compound & space group & functional & volume [Å³ per atom] & expt. \\
\hline
Bi$_{2}$KO$_{6}$Sr & Pmc2$_{1}$ & DFT-r2SCAN & 15.1 & - \\
LuAlO3 & Pnma & r2SCAN+rVV10 & 9.8 & - \\
NiS$_{2}$ & P-3m1 & DFT-r2SCAN & 18.1 & NiS2 (Pa-3): volume 15.24 Å³/atom (135 K, diffraction) \\
Ag2Au3S5 & C2/m & DFT-r2SCAN & 21.7 & - \\
Ba2Sr2Cu13 & P6/mmm & DFT-PBE & 23.4 & - \\
BaPt$_{2}$ & P6/mmm & r2SCAN+rVV10 & 25.4 & - \\
KIrP & P4/nmm & r2SCAN+rVV10 & 26.7 & - \\
3R-S$_{2}$W & R3m & r2SCAN+D4 & 18.2 & volume 17.74 Å³/atom (diffraction) \\
BaCu4S3 & Cmcm & DFT-r2SCAN & 17.9 & volume 18.24 Å³/atom (diffraction) \\
Cl$_{6}$CuK$_{2}$Rh & C2/m & rev-vdW-DF2 & 24.0 & - \\
BrInO & P4/nmm & r2SCAN+rVV10 & 24.3 & - \\
BiLuO$_{8}$P$_{2}$ & I-4m2 & DFT-r2SCAN & 12.3 & - \\